First-principles data

formula; symmetry; functional; volume per atom [Å^3/atom]; experiment
H2O7Ti3; C2/m; PBE; 12.1; volume = 11.31 Å³/atom (300 K, diffraction)
Pd2Ga intermetallic; Pnma; vdW-DF2; 16.9; volume = 14.43 Å³/atom (295 K, diffraction)
NbS2Cl2; C2/m; r²SCAN-L; 22.8; volume = 21.90 Å³/atom (diffraction)
Li2In2GeSe6; Cc; PBE; 27.2; volume = 25.68 Å³/atom (296 K, diffraction)
MgAgAs-type HfNiSn; -; r²SCAN+rVV10; 18.5; volume = 18.76 Å³/atom (diffraction)
CsLaO12P4; P21; vdW-DF3-opt2; 16.4; volume = 16.23 Å³/atom (293 K, diffraction)
fluorite CaF2; -; PBEsol; 13.3; volume = 13.50 Å³/atom (100 K, diffraction)
Ba3ZnSb2O9; P63/mmc; HSE06; 14.4; volume = 14.29 Å³/atom (diffraction)